Simulation summary

Ag2Cu7 (space group Immm, #71) by PBEsol → volume 12.6 A^3/atom
Cr2Ta2C3 (space group C2/m) by r2SCAN → volume 10.8 A^3/atom
Ti2CoPd2Si4 (space group P-3m1, #164), +0.8% strain applied along the [11-20] axis by HISS → volume 15.1 A^3/atom
PbIn2SnO6 (space group R-3), at 6 GPa by PBEsol → volume 14.9 A^3/atom
Mn5In (space group Cmmm) by PBEsol → volume 12.3 A^3/atom
Hf3TaSiGe (space group Ama2, #40) by r2SCAN → volume 18.1 A^3/atom
corundum-type divanadium trioxide (space group R-3c, #167), (11-20) plane strained biaxially by -1% by MACE-MPA-0 (machine-learned potential) → volume 10.6 A^3/atom; vs observed: unstrained V2O3 (R-3c): volume = 9.88 Å³/atom (diffraction)
CdBiAsO5 (space group P-1, #2), (001) plane strained biaxially by +3% by r2SCAN → volume 15.2 A^3/atom
platinum(III) bromide (PtBr3) (space group P321, #150) by LDA → volume 23.3 A^3/atom; vs observed: PtBr3 (R-3): volume = 27.06 Å³/atom (diffraction)
HfNbPtS6 (space group P3m1) by LDA → volume 18.7 A^3/atom
CuCrTe2 (space group R-3m, #166), P = 8 GPa by HSE06 (remark: doubtful: it relaxed to a cell whose proportions differ from the given one's by over 8%) → volume 24.1 A^3/atom
C20H20F6O4PS12 (space group P-1, #2) by vdW-DF2 → volume 12.5 A^3/atom; vs observed: volume = 12.20 Å³/atom (293 K, diffraction)
Nb3Au (space group Pm-3n), -1.2% biaxial strain in the (001) plane by PBEsol → volume 17.0 A^3/atom; vs observed: unstrained Nb3Au (Pm-3n): volume = 17.73 Å³/atom (diffraction)
HfVW2N2 (space group Amm2, #38) by MACE-MPA-0 (machine-learned potential) → volume 12.7 A^3/atom
Sc2RuIr (space group Fm-3m) by HSE06 → volume 16.3 A^3/atom
Mn2CoS2O4 (space group Cm, #8), +0.8% strain applied along the [010] axis by rVV10 → volume 13.1 A^3/atom
copper aluminum selenide (CuAlSe2) (space group Pmn21, #31) by PET-OMAD-S (machine-learned potential) → volume 21.5 A^3/atom; vs observed: CuAlSe2 (I-42d): volume = 21.54 Å³/atom (diffraction)
NaCl-type caesium hydride by PET-OMat-S (machine-learned potential) → volume 33.5 A^3/atom; vs observed: volume = 32.40 Å³/atom (diffraction)
γ-molybdenum monocarbide, +1% strain applied along the [1-100] axis by BEEF-vdW → volume 10.5 A^3/atom
Co2Pt7 (space group P-31m) by EAM (force field) → volume 14.1 A^3/atom
MnRhCoAl (space group P-43m, #215) by r2SCAN → volume 12.8 A^3/atom
CoPtSe4 (space group P2/c, #13) by rVV10 → volume 20.2 A^3/atom
YIr3Si2 (space group P6/mmm) by HSE06 → volume 16.0 A^3/atom
VCd3 (space group Pm-3m, #221), -1% strain applied along the [110] axis by MACE-MPA-0 (machine-learned potential) (remark: not the ground state) → volume 19.7 A^3/atom
Al5P2As3 (space group I-4m2) by GFN1-xTB (tight binding) → volume 21.5 A^3/atom
SrPtH4 (space group Immm, #71) by r2SCAN → volume 12.3 A^3/atom
ZrSiS4 (space group I41/a) by HSE06 → volume 18.6 A^3/atom
Ti2Ni4ZnAl (space group P-3m1), -2.4% uniaxial strain along [1-100] by BEEF-vdW → volume 13.4 A^3/atom
SnNb2O6 (space group C2/c), -3.6% uniaxial strain along [100] by PBEsol → volume 12.6 A^3/atom; vs observed: unstrained SnNb2O6 (C2/c): volume = 12.87 Å³/atom (diffraction)
AuCu (space group Pm-3m, #221) by r²SCAN-L → volume 14.9 A^3/atom; vs observed: AuCu (P4/mmm): volume = 14.39 Å³/atom (diffraction)
BaSiP2O8 (space group C2/m, #12), (001) plane strained biaxially by -2.4% by MACE-MPA-0 (machine-learned potential) → volume 12.6 A^3/atom
PtAu (space group R-3m, #166) by AM05 → volume 15.8 A^3/atom